Computed values

monoclinic Rb$_{4}$Au$_{2}$O (#12), (0 1 0) surface, 4.3 Å film
functional: DFT-PBEsol
calculated smallest direct gap: 1.397 eV

monoclinic KTlO (#12)
functional: HSEsol
calculated smallest direct gap: 2.508 eV

rhombohedral KN$_{3}$ (#166)
functional: DFT-HSE06
calculated smallest direct gap: 5.657 eV

rhombohedral ordered PbSe$_{0.5}$Te$_{0.5}$ (#160), (11$\bar{2}$0) surface, 4.3 Å film
functional: HSEsol
calculated smallest direct gap: 1.682 eV
expt.: bulk PbSe0.5Te0.5 (alloy, Fm-3m): band gap 0.3 eV (300 K, optical gap)

rhombohedral InSbO$_{3}$ (#160), (11$\bar{2}$0) surface, 8.9 Å film
functional: DFT-HSE06
calculated smallest direct gap: 4.328 eV

MgSnN2 (Pna21), (100) surface, 11.8 Å film
functional: HISS
calculated smallest direct gap: 1.857 eV
expt.: bulk MgSnN2 (alloy, Fm-3m): band gap 2.3 eV

half-Heusler LuPtSb
functional: DFT-PBEsol
remark: doubtful: the gap is so narrow that the bands may be crossed or inverted
calculated smallest direct gap: 0.039 eV

Mg2GeO4 (Fddd), (001) surface, 5.4 Å film
functional: HISS
calculated smallest direct gap: 5.633 eV
expt.: Mg2GeO4 (spinel, Fd-3m): optical gap 5.1 eV (film, spectroscopic ellipsometry)

monoclinic ordered Mg$_{0.25}$Zn$_{0.75}$Se$_{0.25}$Te$_{0.75}$ (#8), (0 1 0) surface, 6.4 Å film
functional: HISS
calculated smallest direct gap: 3.342 eV

tetragonal ordered TlBr$_{0.8}$I$_{0.2}$ (#139), (1 1 0) surface, 10.0 Å film
functional: DFT-HSE06
calculated smallest direct gap: 3.036 eV

NaPbIrH6 (F-43m)
functional: DFT-HSE06
calculated smallest direct gap: 2.966 eV

monoclinic K$_{2}$ZrF$_{6}$ (#15)
functional: HISS
calculated smallest direct gap: 9.250 eV